Calculated properties

formula, space group, theory, remark, result, experiment
GaGe3N5, Pm, r2SCAN meta-GGA, -, formation enthalpy -0.2 eV per atom, -
(0 0 1) VSCl surface, P2_1/m, r²SCAN+rVV10, -, valence band maximum below the vacuum level 6.1 eV, -
Au5BO4, P-1, r2SCAN meta-GGA, -, ρ_calc 11.95 g/cm^3; N(EF) 0.12 per eV per atom, -
CoNb3S6, P6_322, r²SCAN+rVV10, -, largest local moment 2.05 Bohr magnetons; saturation magnetic polarisation Js 0.00 T; abs((N_↑ − N_↓)/(N_↑ + N_↓)) at EF 0.00 %; min(E_non-FM) − EFM -15 meV per magnetic atom, "ordered moment 1.96 μB (single crystal, for Co, single-crystal neutron diffraction)"
KCuMnS2, I-4m2, r2SCAN meta-GGA, -, shear modulus of elasticity 20 GPa; Young's modulus E 51 GPa, -
KGd4H3Br8, Pmm2, r2SCAN meta-GGA, -, ρ_calc 4.76 g/cm^3; energy relative to competing phases 38 meV/atom; atomization energy per atom 3.88 eV per atom, -
Ti3O, P6_3/mmc, r2SCAN meta-GGA, -, "excess of occupied over unoccupied states in the immediate vicinity of EF -4 %; min(DOS just below EF, DOS just above EF) 0.74 per eV per atom", -
FeSnAs, Fmmm, r²SCAN+rVV10, -, formation enthalpy 0.2 eV per atom, -
SrMnWO6, P-1, r²SCAN+U, the magnetic order is undecided, largest local moment 2.72 Bohr magnetons; saturation magnetic polarisation Js 0.28 T; min(E_non-FM) − EFM 0.0 meV per magnetic atom, -
SrAlO2F, P6_3/mmc, r2SCAN meta-GGA, -, cell volume per atom 11 Å³/atom, -
(11-20) In2SnSe surface, R3m, r²SCAN+rVV10, -, surface energy γ 0.3 J/m², -
Cu2CoSbO5, P-1, r²SCAN+U+rVV10, -, ρ_calc 5.82 g/cm^3; energy relative to competing phases 103 meV/atom, -
NaBe4N3, Cmcm, AFQMC on cohesion (against r²SCAN), -, AFQMC correction to E_coh -0.13 eV per atom, -
CrMoF6, R-3, r²SCAN+U, -, cell volume per atom 13 Å³/atom, -
Mn4NiSi5, P2_12_12_1, r2SCAN meta-GGA, -, largest local moment 2.22 Bohr magnetons; saturation magnetic polarisation Js 0.00 T; abs((N_↑ − N_↓)/(N_↑ + N_↓)) at EF 0.00 %; min(E_non-FM) − EFM -12 meV per magnetic atom, -
Zr3Ti2Mn3, R3m, r2SCAN meta-GGA, -, magnetic moment 0.1 Bohr magnetons per atom, -